DFT results

Mg2Cd3SeTe4 in Cm, ε_[010] = +3%, uniaxial / DFT-PBE / lattice constant a: 23.82 Å / lattice constant b: 4.728 Å / lattice constant c: 6.310 Å / density: 4.726 g/cm³ / mean distance to the nearest neighbour: 2.770 Å / shortest distance from Cd to its first shell of neighbours: 2.713 Å
HfZrO4 in Pc, ε_[100] = -0.5%, uniaxial / MACE-MPA-0+D3(BJ) (machine-learned potential) / energy relative to the unstrained cell: 0.176 meV/atom / uniaxial stress, positive in tension: -0.951 GPa
rock-salt CsBr in Fm-3m, at 2 GPa / PBE0 / calculated band gap: 6.63 eV [observed: CsBr (Pm-3m) at ambient pressure: band gap 7.3 eV]
SnGe4Te5 in I4/mmm, at 4 GPa / DFT-PBEsol (remark: doubtful: so small a gap may close between the k-points) / calculated band gap: 0.02 eV
KNaMg2As2 in P4mm, +1.5% (100) biaxial strain / DFT-PBE / electron effective mass: 0.12 m_e
InAlSe2 in Cm, ε_[100] = +2%, uniaxial / PBE+D3(BJ) (remark: doubtful) / electron effective mass: 0.29 m_e
HfTaTiO6 in Imm2 / DFT-r2SCAN / magnetic moment: 0.11 μB/atom
CdSn2Zn3O6 in Pmm2 / LAK / calculated smallest direct gap: 0.616 eV
W2Se3Te in P3m1, +0.5% (0001) biaxial strain / DFT-r2SCAN (remark: doubtful) / electron effective mass: 0.49 m_e
beta-MnO2, -0.5% (001) biaxial strain / LDA+U / largest spin moment on one atom: 2.481 μB [observed: unstrained MnO2 (P42/mnm): ordered moment 2.34 μB (for Mn)]
LuNaAsCl, two-dimensional structure / DFT-PBEsol / calculated band gap: 0.89 eV
Cd3Mg3S5Te in P3m1 / DFT-PBEsol / volume: 25.0 Å³/atom
ReSSe in P-1, -1% biaxial strain in the (001) plane / GLLB-SC / calculated smallest direct gap: 1.823 eV [observed: unstrained ReSSe (alloy, P-1): optical gap 1.39 eV (exciton peak in optical absorption)]
β-CaGe2 / DFT (LDA) / formation energy: -0.53 eV/atom
TiN, +2.4% (111) biaxial strain / GFN1-xTB (tight binding) / volume: 9.4 Å³/atom [observed: unstrained TiN (Fm-3m): volume 9.51 Å³/atom (diffraction)]
Ag6InSn in P4/mmm / MACE-MPA-0 (machine-learned potential) / elastic constant C44: 23.49 GPa / Poisson's ratio (Hill average): 0.384 / longitudinal speed of sound in a polycrystal: 3.068 km/s / transverse speed of sound in a polycrystal: 1.330 km/s / elastic Debye temperature: 166.8 K